First-principles data

LiZn₂InTe₄ (space group I4̄2m); r2SCAN+rVV10; modulus of elasticity in shear: 17 GPa; elastic modulus: 45 GPa
Li₂SrO₂ (space group P3̄m1); r2SCAN+rVV10; modulus of elasticity in shear: 56 GPa; elastic modulus: 138 GPa
MgBeTe₂ (space group I4̄2d); r2SCAN+rVV10; modulus of elasticity in shear: 23 GPa; elastic modulus: 59 GPa
SiTeS (space group P-1); r2SCAN+D4; modulus of elasticity in shear: 7 GPa; elastic modulus: 19 GPa
HfW₂C₃ (space group P6₃/mmc); r²SCAN; modulus of elasticity in shear: 245 GPa; elastic modulus: 594 GPa
LaSn (space group Cmcm); r²SCAN; modulus of elasticity in shear: 34 GPa; elastic modulus: 85 GPa
TiNb₅C₄ (space group C2/m); r²SCAN; modulus of elasticity in shear: 115 GPa; elastic modulus: 296 GPa
Ac4TeSeS4 (space group P-3m1); r2SCAN+rVV10; modulus of elasticity in shear: 23 GPa; elastic modulus: 61 GPa
Lu₂Sc₆N₇ (space group Fm3̄m); r²SCAN; modulus of elasticity in shear: 144 GPa; elastic modulus: 341 GPa
PbMg₁₆Hf₁₅N₃₂ (space group P4̄m2); r²SCAN; modulus of elasticity in shear: 150 GPa; elastic modulus: 361 GPa
SrSiN₂ (space group C2/c); r²SCAN; modulus of elasticity in shear: 93 GPa; elastic modulus: 229 GPa
GeS2 (space group I-4); r2SCAN+rVV10; modulus of elasticity in shear: 7 GPa; elastic modulus: 17 GPa; vs experiment: GeS2 (amorphous): shear modulus = 6.06 GPa (glass, listed for glass transition range), Young's modulus = 20 GPa
BiGaHf₂Ti₄O₁₆ (space group P2); r2SCAN+rVV10; modulus of elasticity in shear: 75 GPa; elastic modulus: 197 GPa
AgCd₃Te₄ (space group I4̄2m); r2SCAN+rVV10; modulus of elasticity in shear: 8 GPa; elastic modulus: 22 GPa
Te₆S₃O₂₀ (space group Pmn2₁); r2SCAN+D4; modulus of elasticity in shear: 21 GPa; elastic modulus: 52 GPa
CsY₂AgSe₄ (space group Cmcm); r2SCAN+rVV10; modulus of elasticity in shear: 24 GPa; elastic modulus: 62 GPa
RbPb₂₆Se₂₆F (space group Fm3̄m); r²SCAN; modulus of elasticity in shear: 25 GPa; elastic modulus: 63 GPa
ScMnCo (space group Cmcm); r²SCAN; modulus of elasticity in shear: 50 GPa; elastic modulus: 128 GPa
Ge₂Si₅H₂ (space group Aem2); r2SCAN+D4; modulus of elasticity in shear: 14 GPa; elastic modulus: 36 GPa
LaAgPd₅ThS₈ (space group Pmmm); r²SCAN; modulus of elasticity in shear: 30 GPa; elastic modulus: 82 GPa
NaCa3MgRu2Si2 (space group P4/nmm); r2SCAN+rVV10; modulus of elasticity in shear: 26 GPa; elastic modulus: 62 GPa
Al₄Cr₅Se₁₂ (space group P2/m); r2SCAN+U+rVV10; modulus of elasticity in shear: 20 GPa; elastic modulus: 51 GPa
HfHg (space group P4/nmm); r²SCAN; modulus of elasticity in shear: 30 GPa; elastic modulus: 83 GPa
Hf₂O(AsO₄)₂ (space group Cmce); r²SCAN; modulus of elasticity in shear: 60 GPa; elastic modulus: 158 GPa
NaSrP (space group F-43m); r²SCAN; modulus of elasticity in shear: 20 GPa; elastic modulus: 51 GPa
Ru₂AlB₂ (space group Cmmm); r²SCAN; modulus of elasticity in shear: 111 GPa; elastic modulus: 289 GPa
MnRu₂Ga₃ (space group P4/nmm); r²SCAN; modulus of elasticity in shear: 76 GPa; elastic modulus: 198 GPa
Pt₅ZnSe (space group P4/mmm); r²SCAN; modulus of elasticity in shear: 49 GPa; elastic modulus: 136 GPa
NaTe₂ (space group I4/mcm); r²SCAN; modulus of elasticity in shear: 13 GPa; elastic modulus: 34 GPa
Na₈Ag₃Cd (space group P422); PBEsol; modulus of elasticity in shear: 9 GPa; elastic modulus: 23 GPa
Hf₄As₈O₂₇ (space group P1); r²SCAN; modulus of elasticity in shear: 24 GPa; elastic modulus: 51 GPa
lutetium phosphate (LuPO₄) (space group I4₁/a); r²SCAN; modulus of elasticity in shear: 85 GPa; elastic modulus: 220 GPa; vs experiment: LuPO4 (I41/amd): shear modulus = 73.3 GPa (Hill average of elastic constants measured by Brillouin scattering), Young's modulus = 192.1 GPa (Hill average of elastic constants measured by Brillouin scattering)